First-principles data

At the AM05 level, SnGeSi10 in Cm ((100)-plane biaxial strain: -3%, cell clamped out of plane) shows a strain energy Es of 27.50 meV atom⁻¹ and an average in-plane stress (tensile positive) of -7.263 GPa. At the DFT (LDA) level, germanium(II) telluride in F-43m shows a volume per atom of 35 Å^3/atom. Experimentally, GeTe (Fm-3m) has a volume of 26.81 Å³/atom (diffraction). According to DFT-PBEsol, Hf3TaTi2N6 in C2/m ((001) in-plane biaxial strain of -3%) has a mean density of states in a window of roughly ±0.4 eV centred on EF of 0.377 states/eV per atom, a strain energy Es of 39.25 meV atom⁻¹ and an average in-plane stress (tensile positive) of -20.25 GPa. According to DFT-r2SCAN, TiWGe in P-62m has a mean density of states in a window of roughly ±0.2 eV centred on EF of 0.765 states/eV per atom. According to DFT-r2SCAN, TiSn2S2Se4 in P3m1 has a calculated energy band gap of 0.2 eV. At the rigid-ion Morse (force field) level, CaZnO2 in R3m (remark: without LO-TO splitting) shows a top zone-centre optical mode of 633 cm-1. At the DFT-PBE level, Li2HgGa2As in P3m1 (remark: doubtful: it includes the strain energy of another functional's geometry) shows a formation energy of -0.3 eV atom⁻¹. At the DFT (LDA) level, SnGeO2 in Cm shows a conduction-band effective mass of 0.34 m0. At the DFT-PBEsol level, Rh5B4 in P6_3/mmc shows a unit-cell edge length a of 3.319 Å, a length of lattice vector c of 20.15 Å, a mass per unit volume of 9.637 g/cm³, a mean nearest-neighbour (NN) spacing of 2.122 Å, a shortest B–neighbor distance in the first coordination shell of 2.069 Å and a maximum first-shell B–neighbour separation r_max of 2.282 Å. In the lab, it shows a = 3.306, c = 20.394 Å (hexagonal) and a density of 9.6 g/cm³ (hexagonal, theoretical density from lattice). At the LAK level, K2PbSnBr6 in P4/mmm shows a calculated smallest valence-to-conduction band gap at the same k-point of 1.503 eV. At the DFT-PBEsol level, Co2PAs in Pmc2_1 ((001) in-plane biaxial strain of -3.6%) shows a unit-cell edge length a of 3.215 Å, a cell length b of 5.442 Å, a length of lattice vector c of 5.313 Å, a mass per unit volume of 7.993 g/cm³, a mean nearest-neighbour (NN) spacing of 2.224 Å and a shortest As–neighbor distance in the first coordination shell of 2.272 Å. According to DFT-HSE06, In5GaSb6 in Pm (+1.2% strain applied along the [010] axis) (remark: doubtful: the step to a band edge, which was taken from another method's bands, may not hold here) has a calculated energy band gap of 0.3 eV.